compound & symmetry & case & method & volume [Å3/atom] & experimental value \\
\hline
Ga$_2$GeTe & I$\bar{4}$2d, #122 & under biaxial strain of +1% in the (001) plane & HSE & 27 & - \\
AgAuBr$_3$Cl & Cc, #9 & - & rVV10 & 27 & - \\
Ti$_4$PtCu & P4/mmm, #123 & - & EAM (force field) & 16 & - \\
NaLiPdF6 & P312 & - & r²SCAN & 12 & - \\
CuNbO$_3$ & R$\bar{3}$, #148 & - & MACE-MPA-0 (machine-learned potential) & 12 & CuNbO3 (C2/m): volume = 13.54 Å³/atom (diffraction) \\
ZrRu$_2$Si & Fm$\bar{3}$m, #225 & under 6 GPa pressure & r²SCAN & 14 & - \\
Ba$_3$MgO & Pm$\bar{3}$m, #221 & under biaxial strain of -1% in the (001) plane & DFT-LDA & 31 & - \\
W$_4$Nb$_3$ & R$\bar{3}$m, #166 & - & mBEEF & 16 & - \\